Calculated properties

At the LDA level, a sheet of LiFeI4 shows a work function of 5.72 eV.
According to r2SCAN, ordered AlP0.5As0.5 in R-3m (under biaxial strain of +1% in the (0001) plane) has a density of states within about 0.2 eV of the Fermi level of 0.315 states/eV per atom and a mean Fermi velocity of 6.678 10⁵ m/s.
When AuAl2 (Fm-3m) is measured, the band gap is 0 eV (a metal, no gap). According to PBEsol, gold dialuminide in P-3m1 has a calculated band gap of 0.00 eV.
According to PBE+D3(BJ), InGa3Se3S in P3m1 (+0.5% uniaxial strain along [0001]) has a volume of 25.1 Å³/atom.
When La2CrO6 (C2/c) is measured, the volume is 14.26 Å³/atom (diffraction). According to PBEsol, La2CrO6 in I-42m has a volume of 15.4 Å³/atom.
At the PBEsol level, zinc-blende ZnS in F-43m (under uniaxial strain of +2% in the [111] direction, other dimensions fixed) shows an energy relative to the unstrained cell of 3.069 meV/atom and a uniaxial stress, positive in tension of 2.792 GPa.
At the PBEsol level, lithium manganese dioxide in Fddd shows a calculated band gap of 0.93 eV.
At the PBEsol level, an ultrathin sheet of WCrO6 shows a calculated smallest direct gap of 1.254 eV.
According to PBE, TiMoN in R3m (remark: without LO-TO splitting) has a top optical phonon of 571 cm-1.
Experiment gives KNbO3 (Amm2) a volume of 12.94 Å³/atom (diffraction). According to PBE, orthorhombic perovskite potassium metaniobate has a volume of 13.4 Å³/atom.
According to PBE, Mo3Co2C in P4132 has an energy of formation of 0.00 eV/atom.
According to optB88-vdW, Ti2CSi in Pmc21 (remark: doubtful: it includes the strain energy of another functional's geometry) has an energy of formation of -0.48 eV/atom.
According to PBEsol, Sc2YGaN4 in Pmmm (fixed Sc2InGaN4 cell) has a lowest optical phonon at the zone centre (negative if imaginary) of 42.38 cm⁻¹.
According to SCAN, MgCo6Ga6 in P6/mmm (remark: doubtful: it includes the strain energy of another functional's geometry) has an energy of formation of -0.21 eV/atom.
According to HSE06@PBE, ordered Hf0.5Zr0.5O2 in Pmmn (under uniaxial strain of +3% in the [010] direction, other dimensions fixed) has a calculated smallest direct gap of 6.056 eV.
According to PBE, In2GaAlO6 in R3 (under biaxial strain of +1.6% in the (0001) plane) has a volume of 11.5 Å³/atom.
At the PBEsol level, ScGeSe2I in I-4m2 shows an energy of formation of -0.80 eV/atom.
At the r2SCAN+rVV10 level, WCrP2I2 in P-6m2 (remark: doubtful: it includes the strain energy of another functional's geometry) shows an energy of formation of 0.35 eV/atom.
According to LDA, BaMnIrAs2 in I-4m2 (remark: doubtful: it relaxed to a cell whose proportions differ from the given one's by over 8%) has a net moment of 0.12 μB/atom.
At the LDA level, CsPbSnI5 in Fmmm shows a volume of 37.0 Å³/atom.
At the HSE06 level, tetragonal perovskite rubidium tantalate in P4mm shows a calculated smallest direct gap of 4.205 eV.
At the LDA level, ruthenium diselenide in Pnnm (remark: without LO-TO splitting) shows a top optical phonon of 296 cm-1.
According to PBEsol, ScCu2AlO4 in P-3m1 has a mean electron mass of 0.60 m_e.
At the PET-OMat-S (machine-learned potential) level, rhombohedral BiAlO3 in R3c shows a volume of 11.4 Å³/atom.
According to rVV10, WSeTe in Cm (under biaxial strain of +1.6% in the (001) plane) has a volume of 24.7 Å³/atom.
According to PBEsol, Hf3Al3C5 in P63/mmc has a volume of 11.7 Å³/atom.
At the PBE level, AgCuAl2S4 in I-4 (on the lattice of AgCuGa2S4) shows a mean distance to the nearest neighbour of 2.335 Å and a mean distance from the Al site to its 4 nearest neighbours of 2.296 Å.
At the LDA level, ordered Sn0.5Ge0.5O2 in Cmmm (uniaxial strain ε = +1.5% along [100]) shows a volume of 10.5 Å³/atom.
At the PBE level, SnSiO4 in I41md shows a lattice constant a of 6.467 Å, a lattice constant c of 5.936 Å, a density of 5.639 g/cm³ and a mean distance to the nearest neighbour of 1.823 Å.
As measured, NiZn (P4/mmm) has a = 2.76, c = 3.22 Å (L1_0, small primitive tetragonal cell). According to PBE, L10 NiZn in P4/mmm has a lattice constant a of 2.713 Å, a lattice constant c of 3.286 Å, a density of 8.517 g/cm³ and a mean distance to the nearest neighbour of 2.526 Å.
According to SevenNet-0 (machine-learned potential), Hf2GeO6 in P-3m1 has a bulk modulus of 209 GPa.
Measurements on unstrained HfN (NaCl type, Fm-3m) find a Debye temperature of 291 K (298 K, diffraction, X-ray Debye-Waller factors). At the SevenNet-0 (machine-learned potential) level, hafnium(III) nitride in Fm-3m (fixed TiN cell) shows a longitudinal speed of sound in a polycrystal of 5.995 km/s, a transverse speed of sound in a polycrystal of 3.070 km/s and an elastic Debye temperature of 481.5 K.